{"formula": "Ti6InGe", "sg": "Amm2", "xc": "DFT-r2SCAN", "volume [Å^3/atom]": 17.1}
{"formula": "Ba2AuZn7", "sg": "P-4m2", "xc": "DFT-r2SCAN", "volume [Å^3/atom]": 22.1}
{"formula": "Pu2C3", "sg": "I-43d", "experiment": "volume 13.43 Å³/atom (diffraction)", "xc": "DFT-r2SCAN", "volume [Å^3/atom]": 14.2}
{"formula": "CuTaVS4", "sg": "Imma", "xc": "DFT-r2SCAN", "volume [Å^3/atom]": 17.9}
{"formula": "CoS", "sg": "P4/m", "experiment": "CoS (P63/mmc): volume 12.66 Å³/atom (diffraction)", "xc": "DFT-r2SCAN", "volume [Å^3/atom]": 22.6}
{"formula": "KLuNiO3", "sg": "Cmcm", "xc": "r²SCAN+U", "volume [Å^3/atom]": 15.7}
{"formula": "ZnFeGe2O6", "sg": "P2_1/c", "xc": "r²SCAN+U", "volume [Å^3/atom]": 11.8}
{"formula": "Ag6IrBr12", "sg": "R-3", "xc": "r²SCAN+rVV10", "volume [Å^3/atom]": 26.3}
{"formula": "Cs2UNp2Te6", "sg": "C2/m", "xc": "r²SCAN+rVV10", "volume [Å^3/atom]": 43.3}
{"formula": "Nb2V", "sg": "I4/mmm", "xc": "DFT-r2SCAN", "volume [Å^3/atom]": 16.7}
{"formula": "Cs2RuBr5Cl", "sg": "I4mm", "xc": "r²SCAN+rVV10", "volume [Å^3/atom]": 32.4}
{"formula": "RbAlSiO4", "sg": "P6_3", "xc": "DFT-r2SCAN", "volume [Å^3/atom]": 15.1}
{"formula": "Ti3Pd2Pt", "sg": "P4/mmm", "xc": "DFT-r2SCAN", "volume [Å^3/atom]": 15.4}
{"formula": "Ta2PtSe4S2", "sg": "C2/m", "xc": "r²SCAN+rVV10", "volume [Å^3/atom]": 21.5}
{"formula": "La2Rh3Ga", "sg": "R-3m", "xc": "DFT-r2SCAN", "volume [Å^3/atom]": 19.1}
{"formula": "Tl2NiAsF6", "sg": "P-1", "xc": "r²SCAN+U", "volume [Å^3/atom]": 16.4}